Calculated properties

r2SCAN gives GeSi3C4 in P-4m2 (+3% uniaxial strain along [001], other dimensions held) (remark: without LO-TO splitting) a highest-frequency Γ mode without LO–TO splitting of 885 1/cm. r2SCAN predicts that pyrite-type zinc peroxide (remark: without LO-TO splitting) has a highest-frequency Γ mode without LO–TO splitting of 882 1/cm. PBEsol gives NbNi4Ga in C2/m (-2% biaxial strain in the (010) plane) (remark: without LO-TO splitting) a highest-frequency Γ mode without LO–TO splitting of 322 1/cm. HSE06 predicts that RuV$_2$ in P$\bar{3}$m1 (remark: without LO-TO splitting) has a highest-frequency Γ mode without LO–TO splitting of 305 1/cm. PBEsol predicts that CaRuSi$_2$ in P4/mmm (remark: without LO-TO splitting) has a highest-frequency Γ mode without LO–TO splitting of 388 1/cm. r2SCAN predicts that Se$_4$Tl$_3$V in I$\bar{4}$3m (+1.5% biaxial strain in the (111) plane) (remark: without LO-TO splitting) has a highest-frequency Γ mode without LO–TO splitting of 374 1/cm. In the lab, unstrained Se4Tl3V (I-43m) shows a highest zone-centre phonon of 366 cm⁻¹ (at 300 K, by Raman spectroscopy). PBEsol gives bismuth niobate in Cmc2$_1$ (remark: without LO-TO splitting) a highest-frequency Γ mode without LO–TO splitting of 857 1/cm. As measured, BiNbO4 (Pnna) has a highest zone-centre phonon of 894 cm⁻¹ (powder, Raman scattering at room temperature). PBEsol predicts that Cl$_4$GaSeTa in C2 (remark: without LO-TO splitting) has a highest-frequency Γ mode without LO–TO splitting of 356 1/cm.